Task: estimate the r2SCAN meta-GGA result for Sr₂BN₂Cl (Pnma).
Answer: cell volume per atom 19.9 Å³/atom
In the lab, Sr2BN2Cl (Pnma) shows a volume of 19.87 Å³/atom (diffraction).

Task: estimate the r2SCAN meta-GGA result for strontium calcium oxide (SrCa₃O₄) (Pm-3m).
Answer: cell volume per atom 14.7 Å³/atom

Task: estimate the r2SCAN+rVV10 result for beryllium phosphinate (P4₁2₁2).
Answer: cell volume per atom 10.8 Å³/atom
As measured, it has a volume of 11.45 Å³/atom (293 K, diffraction).

Q: What does r2SCAN meta-GGA give for barium cerium zinc sulfide (BaCe₂ZnS₅) (I4/mcm)?
A: The cell volume per atom is 23.8 Å³/atom.
As measured, it has a volume of 23.74 Å³/atom (diffraction).